Simulation summary

Within HLE16, N in C2/m, no. 12 (at 2 GPa) is found to have a me* of 2.27 m_e.

Within r²SCAN, Cu3AgMo2Nb2 in P4mm, no. 99 (+1.6% biaxial strain in the (001) plane, other dimensions held) is found to have a mean density of states in a window of roughly ±0.2 eV centred on EF of 0.746 states/eV per atom, an energy difference ΔE with respect to the unstrained lattice of 8.851 meV per atom and a direction-averaged in-plane stress σip (positive for tension) of 5.940 GPa.

Ta2MoSi2C5 in P3m1 (P3m1 order with 36% unlike pairs) was studied in r²SCAN, where its mean density of states in a window of roughly ±0.4 eV centred on EF equals 0.387 states/eV per atom and its energy relative to the P3m1 ordering with 43% unlike pairs equals -36.26 meV per atom.

Cd2Hg3S2Se3 in Cm (-3.6% biaxial strain in the (100) plane) was studied in Stillinger-Weber (force field), where its energy difference ΔE with respect to the unstrained lattice equals 22.66 meV per atom and its direction-averaged in-plane stress σip (positive for tension) equals -3.827 GPa.

C17H10FN3O2 in P-1, no. 2 (at 1.5 GPa) was studied in r2SCAN+D3(BJ), where its lowest optical phonon frequency at Γ (imaginary shown as negative) equals 38.68 cm-1.

Pd2BaS4 in P21/m, no. 11 (+0.8% biaxial strain in the (001) plane) was studied in PET-OMat-S (machine-learned potential), where its energy difference ΔE with respect to the unstrained lattice equals 0.688 meV per atom and its direction-averaged in-plane stress σip (positive for tension) equals 0.588 GPa.

Mn3Ni5 in I4/mmm, no. 139 was studied in GGA-PBEsol, where its average volume per atom equals 11 Å^3/atom.

Within r2SCAN+D3(BJ), 1T-TaS2 (-2% uniaxial strain along [11-20]) is found to have a mean density of states in a window of roughly ±0.2 eV centred on EF of 0.475 states/eV per atom, a Fermi velocity averaged over the Fermi surface of 5.576 10⁵ m/s, an energy difference ΔE with respect to the unstrained lattice of 4.131 meV per atom and an axial stress under uniaxial loading (tensile positive) of -3.490 GPa.

Within rev-vdW-DF2, ordered W0.25Mo0.75S1.5Se0.5 in Imm2, no. 44 is found to have an average volume per atom of 19 Å^3/atom.

tetragonal TiCaO3 perovskite (+2.4% uniaxial strain along [100], other dimensions held) was studied in r²SCAN, where its energy difference ΔE with respect to the unstrained lattice equals 5.616 meV per atom and its axial stress under uniaxial loading (tensile positive) equals 6.965 GPa.

Within SOGGA11, La3SnN2 in I4/mmm is found to have an enthalpy of formation of -1.1 eV/atom.

As measured, PdTiGe (P-62m) at ambient pressure has a volume of 15.52 Å³/atom (293 K, diffraction). Within PET-OMat-S (machine-learned potential), PdTiGe in Pnma, no. 62 (at 5 GPa) is found to have an average volume per atom of 15 Å^3/atom.

Within r²SCAN, Ga2B4AsSb5 in Pmm2, no. 25 is found to have a G_Hill of 64.27 GPa, a Young's modulus E in the Hill approximation of 154.1 GPa, a Hill-averaged Poisson ratio of 0.198, a HV (empirical estimate) of 9.705 GPa, a longitudinal sound speed in the polycrystalline material of 5.410 km s⁻¹ and a speed of sound (shear waves, polycrystal) of 3.318 km s⁻¹.

Within HSE, SnZnMn6 in P-6m2, no. 187 (remark: not the ground state) is found to have a net spin moment of 2.6 Bohr magnetons per atom.

RhCr in R-3m, no. 166 was studied in r²SCAN (remark: not the ground state; doubtful), where its bulk modulus B0 equals 286 GPa.

ZnCo3 in Imm2, no. 44 (on the lattice of Rh3Zn) was studied in GGA-PBEsol, where its average nearest-neighbor distance equals 2.538 Å and its mean Co-site bond distance (CN = 12) equals 2.669 Å.

Within GGA-PBEsol, BiMnCa2O6 in C2/m, no. 12 is found to have an enthalpy of formation of -2.1 eV/atom.

As measured, ZrSrO3 (Pnma) has a bulk modulus of 157 GPa (powder, quoted from McKnight et al. and Knight and Bull). Within HSE, ZrSrO3 in R-3, no. 148 is found to have a bulk modulus B0 of 125 GPa.

Within GGA-PBEsol, In8N2AsP3Sb2 in C2, no. 5 is found to have an enthalpy of formation of 0.0 eV/atom.

Rh3Ni3Ag2Al8 in P4/mmm was studied in SCAN (remark: doubtful: it includes the strain energy of another functional's geometry), where its enthalpy of formation equals -0.8 eV/atom.

Within DFT-LDA, HfCaO3 in R-3, no. 148 is found to have a me* of 0.54 m_e.

Sr2PbO4 in I4/mmm was studied in BEEF-vdW, where its bulk modulus B0 equals 88 GPa.

Sn2STe3 in P-3m1 was studied in DFT-LDA, where its mean density of states in a window of roughly ±0.4 eV centred on EF equals 0.533 states/eV per atom.

GaCoRhTi in F-43m, no. 216 was studied in revTPSS (remark: not the ground state), where its net spin moment equals 0.3 Bohr magnetons per atom.